* K4HgP2 in R-3m: r2SCAN+rVV10 bulk modulus B 19 GPa
* Ca2PbSnTeSe3 in R3m, rhombohedral: r2SCAN+rVV10 bulk modulus B 52 GPa
* vacancy-ordered double perovskite Cs2SnBr6: r2SCAN+rVV10 bulk modulus B 15 GPa; vs expt.: bulk modulus 11 GPa (powder, synchrotron X-ray diffraction to 20 GPa)
* Al2SiTe in I-42d, tetragonal: r2SCAN+rVV10 bulk modulus B 60 GPa